According to DFT (PBEsol), Bi substituting for Te (next to 3 Ti) in a sheet of ZrTi3Te8 (1 in 24) (remark: doubtful) has a workfunction of 4.9 eV.
At the HSE06 hybrid DFT level, Pb₂SnS₂Se (No. 164) shows a V/N of 27 A^3/atom.
According to r2SCAN meta-GGA, BaLaAs (Fmmm) has a V/N of 34 A^3/atom.
According to HSE06 hybrid DFT, a neutral S vacancy defect (Vac(S)) (site 2 of 6) in MgHgZn₄S₆ (No. 156) (36 atoms/cell) has an average outward displacement of the defect's nearest neighbors of -0.079 Å and a displacement d_max of the most displaced host atom of 0.700 Å.
According to r2SCAN meta-GGA, SrCa₂Al (No. 123) has a V/N of 37 A^3/atom.
According to r2SCAN+rVV10, Zr substituting for Co in L12 TaCo3 (Pm-3m) (1 in 24) has a DOS within ~0.4 eV of EF of 0.807 states/eV per atom.
According to r2SCAN+rVV10, Ru-site Mn (Mn(Ru)) in RuIr₃ (No. 194) (sublattice concentration 1/6) has a substitution energy E_sub of -1.1 eV.
At the vdW-DF2 level, Hg-site Cd (Cd(Hg)) in AgCuHgSiSe₄ (No. 82) (sublattice concentration 1/4) (remark: doubtful: it includes the strain energy of another functional's geometry) shows a substitution energy E_sub of -1.2 eV.
According to BEEF-vdW, Ba₂HfSe₄ (No. 139) has a direction-averaged hole mass mh (harmonic mean) of 0.772 m₀.
According to r2SCAN meta-GGA, TaV2 (P63/mmc) has a DOS within ~0.4 eV of EF of 0.970 states/eV per atom.
According to HSE06+D3(BJ), Se-site As (As(Se)) (next to 3 Hf) in Hf₂ZrS₄Se₂ (No. 156) (sublattice concentration 1/8) has a substitution energy E_sub of 2.6 eV.
According to r2SCAN meta-GGA, Br substituting for Te (site 1 of 3) in Hf5Te8 (C2/m) (1 in 16) has a lattice constant a of 13.30 Å, a b-axis length of 8.089 Å, a c-axis lattice parameter of 9.553 Å, an average nearest-neighbor distance at the 4-coordinate dopant site of 3.026 Å and a change in average atomic volume of -0.700 %.
According to SG4, the (010) surface of Tl2Te3 (C2/c) (9.7 Å film) has an E_vac − E_VBM of 4.5 eV.
According to HSE06 hybrid DFT, a (10-10) slab of Ca₂HfIr₃ (No. 194) (14.7 Å thick film) (remark: doubtful: it includes the strain energy of another functional's geometry) has a specific surface energy of 1.4 J/m^2.
At the HSE06 hybrid DFT level, a neutral C vacancy defect (Vac(C)) (next to 6 Hf) in HfZrCS (No. 164) (32 atoms/cell) shows a DOS within ~0.4 eV of EF of 0.265 states/eV per atom.
At the rVV10 level, Bi2Sb2Ga2Te9 (C2/m) shows a DOS within ~0.4 eV of EF of 0.346 states/eV per atom.
According to HSE06 hybrid DFT, MgIrZn2O6 (R3) (remark: doubtful: the run may have ended in a false, metastable or unconverged electronic or spin state) has a DOS within ~0.4 eV of EF of 0.407 states/eV per atom.
At the DFT (PBEsol) level, Sb-site In (In(Sb)) in Y₅Sb₃ (No. 193) (sublattice concentration 1/12) shows a DOS within ~0.4 eV of EF of 0.789 states/eV per atom.
According to r2SCAN+D3(BJ), Se-site Br (Br(Se)) in Hf₂SnS₅Se (No. 156) (sublattice concentration 1/4) (remark: doubtful) has a M_tot per cell of 0.239 μ_B and a maximum site-projected spin moment of 0.040 μ_B.
At the GAM level, a (110) slab of BaSrAgBi (No. 216) (5.7 Å thick film) (remark: doubtful: it includes the strain energy of another functional's geometry) shows a specific surface energy of 0.4 J/m^2.
At the HSE06 hybrid DFT level, MnPd₃Al₄ (No. 123) shows a magnetization M of 0.4 μB per atom.
At the DFT (PBEsol) level, neutral interstitial W (Wᵢ) in HfW₂C₂ (No. 166) (35 atoms/cell) shows a DOS within ~0.4 eV of EF of 0.435 states/eV per atom.
According to DFT-LDA, a (100) slab of ordered In₀.₆Ga₀.₄P (No. 5) (4.5 Å thick film) (remark: doubtful: it includes the strain energy of another functional's geometry) has a specific surface energy of 1.2 J/m^2.
According to DFT (PBEsol), a (110) slab of TaPtCuZn (No. 216) (8.7 Å thick film) has a workfunction of 4.6 eV.
At the HSE06 hybrid DFT level, the (110) surface of MnCoGa (I4mm) (6.3 Å film) (remark: doubtful: it includes the strain energy of another functional's geometry) shows a specific surface energy of 1.4 J/m^2.
At the HSE06 hybrid DFT level, Sc2CrH6 (Fm-3m) shows a computed widest band gap in the vicinity of the Fermi level of 1.446 eV and a computed highest occupied to lowest unoccupied eigenvalue gap of 1.446 eV.
According to HSE06@PBE, wurtzite CdTe (No. 186) has a computed widest band gap in the vicinity of the Fermi level of 1.446 eV and a computed highest occupied to lowest unoccupied eigenvalue gap of 1.446 eV. In the lab, CdTe (P63mc) shows a band gap of 1.47 eV (film, UV-Vis absorption).
According to HSE06 hybrid DFT, the (100) surface of NaMg2AlSe4 (I-42m) (6.3 Å film) has a nearest-neighbor distance averaged over all atoms of 2.481 Å, a slab thickness d between the centres of the outermost atoms of 5.865 Å and a shortest interatomic distance of 2.327 Å.
According to PET-OMat-S (machine-learned potential), Hf substituting for Zr in ZrHg (P4/mmm) (1 in 16) has a substitution energy E_sub of 0.3 eV.
At the HISS level, a (010) slab of CaNi₂P₄ (No. 70) (6.9 Å thick film) shows a workfunction of 3.9 eV.
At the HSE06 hybrid DFT level, Mg₂Cd₄Te₃Se₃ (No. 1) shows a CBM effective mass of 0.14 m₀.
According to DSH, B-Nb₂O₅ has a computed widest band gap in the vicinity of the Fermi level of 4.831 eV and a computed highest occupied to lowest unoccupied eigenvalue gap of 4.831 eV. In experiments on Nb2O5 (amorphous), the band gap is 3.4 eV.